Within DFT-PBEsol, B1 InN (remark: without LO-TO splitting) is found to have an ω$_{max}$(Γ) of 274 cm^-1. Experimentally, InN (F-43m) has a highest zone-centre phonon of 457 cm⁻¹ (film, Raman scattering).

beta′-CuZn was studied in DFT-PBEsol (remark: without LO-TO splitting), where its ω$_{max}$(Γ) equals 217 cm^-1.

La1 O6 Rb1 Si2 (P4/mmm) was studied in MACE-MPA-0 (machine-learned potential) (remark: without LO-TO splitting), where its ω$_{max}$(Γ) equals 731 cm^-1.

Within optB88-vdW, Cl1 Cu1 (P4/nmm) (remark: without LO-TO splitting) is found to have an ω$_{max}$(Γ) of 235 cm^-1. As measured, Cl1 Cu1 (F-43m) has a highest zone-centre phonon of 166 cm⁻¹ (4.2 K, inelastic neutron scattering).

Within GFN1-xTB (tight binding), C4 Ge1 Si4 Sn1 (Imm2) (remark: without LO-TO splitting) is found to have an ω$_{max}$(Γ) of 766 cm^-1.

Within DFT-r2SCAN, rutile TiO2 (P42/mnm) (-3% biaxial strain in the (100) plane) (remark: without LO-TO splitting) is found to have an ω$_{max}$(Γ) of 827 cm^-1. In the lab, unstrained TiO2 (rutile, P42/mnm) shows a highest zone-centre phonon of 826 cm⁻¹ (B2g, highest Raman-active mode).

La1 Y1 (P$\bar{6}$m2) (at p = 4 GPa) was studied in DFT (LDA) (remark: without LO-TO splitting), where its ω$_{max}$(Γ) equals 124 cm^-1.

Within DFT-PBE, Al1 N2 W1 (P3m1) (remark: without LO-TO splitting) is found to have an ω$_{max}$(Γ) of 757 cm^-1.

Within PET-OMat-S (machine-learned potential), Hg6 S2 Se1 Te3 (P31m) (remark: without LO-TO splitting) is found to have an ω$_{max}$(Γ) of 230 cm^-1.

Within DFT-PBEsol, As1 Ga1 P1 Tl1 (Pmm2) (uniaxial strain ε = -1% along [001]) (remark: without LO-TO splitting) is found to have an ω$_{max}$(Γ) of 312 cm^-1.

Within DFT-r2SCAN, Br3 Cl3 Cs2 Pb2 (P$\bar{4}$m2) (remark: without LO-TO splitting) is found to have an ω$_{max}$(Γ) of 211 cm^-1.

SnGe3Te4 (R3m) was studied in PET-OMat-S (machine-learned potential) (remark: without LO-TO splitting), where its ω$_{max}$(Γ) equals 146 cm^-1.

Within SCAN, Al1 In1 Sb2 (P$\bar{4}$m2) (+4.5% [001]/[110] shear strain) (remark: without LO-TO splitting) is found to have an ω$_{max}$(Γ) of 321 cm^-1.

Cu1 In1 O1 (Aem2) was studied in MACE-MPA-0 (machine-learned potential) (remark: without LO-TO splitting), where its ω$_{max}$(Γ) equals 604 cm^-1.

Within rigid-ion Morse (force field), Ba3 O9 Sn1 Zr2 (Cmmm) (remark: without LO-TO splitting) is found to have an ω$_{max}$(Γ) of 855 cm^-1.

Within DFT-PBE, Al4 Cu1 Ru1 (P4/nmm) (+2% equibiaxial strain in (001), other strain components zero) (remark: without LO-TO splitting) is found to have an ω$_{max}$(Γ) of 312 cm^-1.